Calculated properties

Within HSE06+D3, thiourea phase V (CH4N2S) is found to have a calculated Eg^dir of 4.639 eV.

Within rVV10, HfCl4 [P2/c] is found to have a calculated Eg^dir of 3.803 eV.

Within DFT-LDA, SrPS4 [P-1] is found to have a calculated Eg^dir of 2.196 eV.

Within rVV10, C6H2F4O2 [P21/c] (at 2 GPa) is found to have a calculated Eg^dir of 2.702 eV.

famatinite-type GaIn3As4 [I-42m] (uniaxial strain ∥ [001]: -1.5%) was studied in CAM-B3LYP, where its calculated Eg^dir equals 2.569 eV. As measured, unstrained In0.75Ga0.25As (alloy, F-43m) has a band gap of 0.57 eV (12 K, band-to-band photoluminescence peak).

Within r²SCAN+D3(BJ), BiN9 [R-3] is found to have a calculated Eg^dir of 2.896 eV.

Within r2SCAN meta-GGA, Cd6Zn4SeSTe8 [P1] ((001) biaxial strain, ε∥ = +1%, ε⊥ = 0) is found to have a calculated Eg^dir of 1.168 eV.

SnCdK2I6 [R3] ((0001) biaxial strain, ε∥ = +2%, ε⊥ = 0) was studied in HSE06 hybrid DFT, where its calculated Eg^dir equals 2.391 eV, its hole conductivity effective mass (directional harmonic mean) equals 0.883 m_0, its strain energy equals 3.595 meV per atom and its average in-plane normal stress (+ tensile, − compressive) equals 0.615 GPa.